Computed values

BaNi3Ge3 (barium nickel germanide) (Pm-3n, no. 223) by r2SCAN -> magnetic moment per atom 0.00 μ_B/atom
Ag2Fe4S5Se2 (C2, no. 5) by r2SCAN -> max. atomic moment 3.38 μ_B, min(E_non-FM) − EFM -485.4 meV per magnetic atom
BaAgCu2O4 (barium silver copper oxide) (Cmmm, no. 65) by r2SCAN+rVV10 (remark: the magnetic order is undecided) -> max. atomic moment 0.42 μ_B, net magnetization 0.00 T, magnitude of the spin polarization at the Fermi level 0.0 %, min(E_non-FM) − EFM -1.8 meV per magnetic atom
WAs2 (tungsten diarsenide) (C2/m, no. 12), non-spin-polarized by r2SCAN+D4 -> calculated band gap Eg 0.00 eV
Sr4MnO5 (strontium manganese oxide) (C2, no. 5) by r2SCAN+U -> cell volume per atom 16.0 Å^3/atom
CaCd2Sb2 (P-3m1) by r2SCAN+rVV10 -> mass density 5.94 g cm⁻³, decomposition energy (negative if stable) -56 meV per atom, cohesive energy Ec 2.67 eV/atom
CrRuAs (chromium ruthenium arsenide) (P-62m, no. 189) by r2SCAN -> cell volume per atom 14.7 Å^3/atom
Cs4CrP2I2 (P2/m) by r2SCAN+rVV10 -> cell volume per atom 41.5 Å^3/atom
Ag2CuMnO4 (silver copper manganese oxide) (P2/m, no. 10) by r2SCAN+U -> cell volume per atom 12.0 Å^3/atom
Ta-Ni-Pt compound TaNiPt (I4mm, no. 107) by r2SCAN -> cell volume per atom 14.6 Å^3/atom
Ca2HgO6Te (P-1, no. 2) by r2SCAN -> modulus of elasticity in shear 38 GPa, Young's modulus E 99 GPa
Zr2BiAs (P63/mmc) by r2SCAN -> incompressibility 107 GPa
Na2TcO4 (Fd-3m) by r2SCAN -> max. atomic moment 0.47 μ_B, net magnetization 0.13 T, magnitude of the spin polarization at the Fermi level 100 %, min(E_non-FM) − EFM 21 meV per magnetic atom
Ti-Nb-V compound TiNbV (Fmm2, no. 42) by r2SCAN -> max. atomic moment 1.48 μ_B, net magnetization 0.00 T, magnitude of the spin polarization at the Fermi level 0.0 %, min(E_non-FM) − EFM -68 meV per magnetic atom
post-perovskite magnesium metasilicate by HSE06 -> E_form -2.68 eV/atom; vs observed: MgSiO3 (enstatite, Pbca): formation enthalpy -1545.6 kJ/mol (298.15 K)
AsAt3Cd3 (Amm2, no. 38) by r2SCAN+rVV10 -> E_form -0.34 eV/atom
RbICl2 (rubidium dichloroiodide) (R-3m, no. 166) by r2SCAN+rVV10 -> mass density 3.67 g cm⁻³, decomposition energy (negative if stable) 13 meV per atom, cohesive energy Ec 2.54 eV/atom
IOTl3 (Pnma, no. 62) by r2SCAN+rVV10 -> mass density 8.80 g cm⁻³, decomposition energy (negative if stable) 85 meV per atom, cohesive energy Ec 2.89 eV/atom
AgCu3TiS4 (silver copper titanium sulfide) (P-43m, no. 215) by r2SCAN+rVV10 -> magnetic moment per atom 0.00 μ_B/atom
KMnO2 (potassium manganese oxide) (I-42d, no. 122) by r2SCAN+rVV10 -> maximal altermagnetic spin-splitting energy 0.05 eV, stabilization energy of the best altermagnetic state over the best non-altermagnetic state 30.6 meV per magnetic atom
(C3H6O)(Br2) (C2/c) by r2SCAN+D4 -> magnetic moment per atom 0.00 μ_B/atom
Ac2S3 (actinium sulfide) (P-3m1, no. 164) by r2SCAN+rVV10 -> mass density 6.28 g cm⁻³, decomposition energy (negative if stable) 59 meV per atom, cohesive energy Ec 5.88 eV/atom; vs observed: Ac2S3 (bcc, I-43d): density 6.75 g/cm³
Gd-Re-Ru compound Gd2Re3Ru (P6_3/mmc, no. 194) by r2SCAN -> max. atomic moment 7.11 μ_B, net magnetization 1.43 T, magnitude of the spin polarization at the Fermi level 21 %, min(E_non-FM) − EFM 23 meV per magnetic atom
BiI3 (Pnma) by r2SCAN+D4 -> cell volume per atom 42.1 Å^3/atom; vs observed: BiI3 (R-3): volume 42.23 Å³/atom (diffraction)